## AcK2O12Pu3 [C2/m]
r2SCAN+U results
E_f: -2.66 eV/atom

## AuSn [Cmcm]
r2SCAN results
E_f: -0.08 eV/atom
experiment: AuSn (hexagonal, P63/mmc): formation enthalpy = -30.5 kJ/mol (298 K)

## Ge2NiSr [Cmcm]
r2SCAN results
spectral reflectance R(λ) at 450 nm: 37 %
spectral reflectance R(λ) at 550 nm: 38 %
spectral reflectance R(λ) at 633 nm: 47 %
spectral reflectance R(λ) at 650 nm: 48 %

## Ca2Rh3 [Immm]
r2SCAN results
E_f: -0.37 eV/atom

## Cl6LiNaZn2 [C2/c]
r2SCAN+rVV10 results
hole mass mh at 4 degrees from [10−1]: 0.87 m_e
effective hole mass along a direction tilted 21° from the normal to the a–b plane: 4.3 m_e

## AgGe2LaS6 [C2/c]
HSE06 results
calculated band gap: 2.51 eV

## AgPuSn [P6_3/mmc]
r2SCAN results
density of states at the Fermi energy: 1.20 per eV per atom

## Hf3FeZn2 [Cmmm]
r2SCAN results
ρλ figure of merit along the worst transport axis: 28.3 ×10⁻¹⁶ Ω m²
spin polarization P of the electric current: 32 %

## InLa2Pd2 [Cmmm]
r2SCAN results
plasma energy ħω_p: 3.50 eV
square root of the mean-square Fermi velocity: 4.39 ×10⁵ m/s
ρ0 × λ: 19.7 ×10⁻¹⁶ Ω m²
plasma frequency along the direction where it is lowest: 2.84 eV
maximum plasma frequency: 4.11 eV
ρλ product along the best axis: 15.7 ×10⁻¹⁶ Ω m²

## LaPt [Cmcm]
r2SCAN results
calculated electronic band gap Eg with SOC included: 0.00 eV
experiment: band gap = 0 eV (a metal, no gap)

## VCoAl [Cmcm]
r2SCAN results
vanadium 3d density of states at the Fermi energy per eV per vanadium atom: 0.68
cobalt 3d density of states at the Fermi energy per eV per cobalt atom: 0.38
aluminum 3p density of states at the Fermi energy per eV per aluminum atom: 0.11

## GaIr5Sc4 [P4/mmm]
r2SCAN results
interband contribution to ε2 at 0.5 eV: 89
interband contribution to ε2 at 0.75 eV: 69
interband contribution to ε2 at 1 eV: 71
interband contribution to ε2 at 1.25 eV: 38
interband contribution to ε2 at 1.5 eV: 22
interband contribution to ε2 at 2 eV: 16

## FeRhIrAl [F-43m]
r2SCAN results
elastic shear modulus: 86.2 GPa
Young modulus: 230 GPa
Poisson's ratio σ: 0.33
density: 11.7 g/cc
bulk modulus under hydrostatic loading: 229 GPa
universal elastic anisotropy index: 2.1

## Ca2YRuO6 [P21/c]
r2SCAN results
paramagnetic Curie temperature θp: -148 K

## Rh2Pd2Pt3 [C2/m]
r2SCAN results
on-site magnetic moment m_Rh: 0.96 μ_B
on-site magnetic moment m_Pd: 0.39 μ_B

## Cd2Cl6LiNa [R3]
r2SCAN results
E_f: -1.64 eV/atom

## Al2Ga3La3 [Cmcm]
r2SCAN results
average La Bader charge: 1.23 e
average Ga Bader charge: -1.54 e
average Al Bader charge: 0.46 e

## SrGe2As2 [R-3m]
r2SCAN+rVV10 results
Ge 4s orbital occupancy per atom: 1.7
occupied Ge 4s band center relative to the Fermi level: -8.16 eV
Ge 4p orbital occupancy per atom: 2.3
As 4s orbital occupancy per atom: 1.6
occupied As 4s band center relative to the Fermi level: -11.44 eV
As 4p orbital occupancy per atom: 3.9

## AgAl3Sc4 [P4/mmm]
r2SCAN results
nearest-neighbour bond length d(Sc–Al): 2.92 Å
nearest-neighbour bond length d(Sc–Ag): 2.95 Å

## AlAm3O5 [I4/mcm]
r2SCAN results
Al 3p orbital occupancy per atom: 0.7
occupied Al 3p band center relative to the Fermi level: -6.43 eV
Am 6d orbital occupancy per atom: 1.0
occupied Am 6d band center relative to the Fermi level: -5.41 eV
Am 5f orbital occupancy per atom: 6.7
occupied Am 5f band center relative to the Fermi level: -0.60 eV

## PbInSeI [R3m]
r2SCAN+rVV10 results
Se-site Vzz: -3.86 ×10²¹ V/m²
quadrupole asymmetry parameter for selenium: 0.00
I-site Vzz: 13.7 ×10²¹ V/m²
quadrupole asymmetry parameter for iodine: 0.00
modulus of the iodine nuclear quadrupole coupling e²Qq/h: 229 MHz
frequency of the uppermost I NQR line: 68.6 MHz

## ScSe3Y [Pnma]
r2SCAN results
VB1–VB2 splitting: 0.10 eV

## Nd2(HPO3)3·H2O [P21/c]
r2SCAN results
average volume per atom: 11.9 Å³/atom
experiment: volume = 11.80 Å³/atom (diffraction)

## MnPd12Y3 [P4/mmm]
r2SCAN results
maximum spin moment within an atomic sphere: 4.21 μ_B